First-principles data

Task: estimate the r²SCAN+D3(BJ) result for SbS2H (R3m, No. 160).
Answer: theoretical density 4.899 g/cm3, mean distance to the closest neighbouring atom 2.441 Å, a 3.708 Å, lattice constant c 15.96 Å and mean distance between the antimony site and the 3 closest atoms 2.141 Å

Task: estimate the SCAN+rVV10 result for hexagonal gallium phosphide (at p = 6 GPa).
Answer: orientationally averaged effective hole mass (harmonic average) 0.296 m_0
As measured, GaP (phase not stated) at ambient pressure has a hole mass of 0.6 m_e (4 K).

Q: What does HSE06 give for Ba3La6CoCu2 (P-31m, No. 162)?
A: The calculated energy gap is 0.00 eV.

Task: estimate the PBEsol result for SnSi7C2 (Cm, No. 8).
Answer: E_f 0.25 eV atom⁻¹

Task: estimate the WC result for Mg2RhAl3 (R-3m) (at 20 GPa).
Answer: N(E) within ~0.2 eV of EF 0.296 states/eV per atom

Q: What does rev-vdW-DF2 give for bismuth selenoiodide (P21/m, No. 11)?
A: The threshold energy for strong absorption (10 per micrometer) is 2.001 eV, the reflectivity R(λ = 589 nm) is 42.29 %, the index of refraction n for 589 nm light is 4.632, the optical extinction coefficient at a wavelength of 589 nm is 0.621, the index of refraction n for 193 nm light is 0.898 and the optical extinction coefficient at a wavelength of 193 nm is 0.912.

Q: What does SCAN give for MgGeF6 (P-31c) (remark: doubtful: it includes the strain energy of another functional's geometry)?
A: The E_f is -3.13 eV atom⁻¹.

Task: estimate the r2SCAN result for Ga3Al2As5 (I-4m2, No. 119) (-1.5% strain applied along the [100] axis).
Answer: calculated minimum direct band gap 1.429 eV
In experiments on Al0.40Ga0.60As (alloy, F-43m), the band gap is 1.92 eV (film, 296 K, band-edge photoluminescence peak energy, composition by AES).

Task: estimate the PET-OMat-S (machine-learned potential) result for VRuNiSi3 (R3m, No. 160) (remark: without LO-TO splitting).
Answer: ω_max(Γ) 332 1/cm

Q: What does PBEsol give for VCo2Pb (Fm-3m)?
A: The calculated energy gap is 0.00 eV.

Task: estimate the r2SCAN result for Zn4SnTe5 (Imm2, No. 44).
Answer: me* 0.79 m_0

Task: estimate the PBEsol result for Ta3Co2Mo4 (P-3m1, No. 164) (in the unit cell of Ta3W2Mo4).
Answer: calculated energy gap 0.00 eV

Q: What does PBEsol give for L12 Ni3Sn (Pm-3m, No. 221) (biaxially strained by +0.5% in the (001) plane)?
A: The cell volume per atom is 12.5 A^3/atom.
When unstrained Ni3Sn (Pm-3m) is measured, the volume is 13.03 Å³/atom (diffraction).

Task: estimate the HSE06 result for Hg3Be5S7Se (P3m1, No. 156) ((10-10) in-plane biaxial strain of +2.4%, no out-of-plane cell relaxation).
Answer: calculated minimum direct band gap 1.149 eV, ΔE vs. the undeformed cell 12.43 meV/atom and average in-plane stress (tensile positive) 4.234 GPa

Task: estimate the RS-DDH result for BaSr3O8 (Fmmm, No. 69) (ε = -3% along [001], all other strain components zero).
Answer: calculated energy gap 5.36 eV

Q: What does r2SCAN give for SrPdGe3 (I4mm)?
A: The C33 is 124.1 GPa, the C44 is 38.62 GPa, the VRH Poisson's ratio is 0.316, the longitudinal acoustic velocity (polycrystalline average) is 4.337 km/s, the aggregate shear-wave velocity VS is 2.248 km/s and the ΘD (elastic) is 272.9 K.
Experimentally, it has a Debye temperature of 268 K (polycrystal, calorimetric, low-temperature heat capacity).